Computed values

formula, space group, functional, average volume per atom [Å^3/atom], measured
Ir₂Ni₄NbTa, Amm2, DFT (r2SCAN), 13, -
Sr₄N₂ICl, R3̄m, r2SCAN+rVV10, 25, -
Zn₃Zr₅, Cmmm, DFT (r2SCAN), 20, -
AlBa₃As₃, Pnma, r2SCAN+rVV10, 32, "AlBa3As3 (Cmce): volume 32.33 Å³/atom (200 K, diffraction)"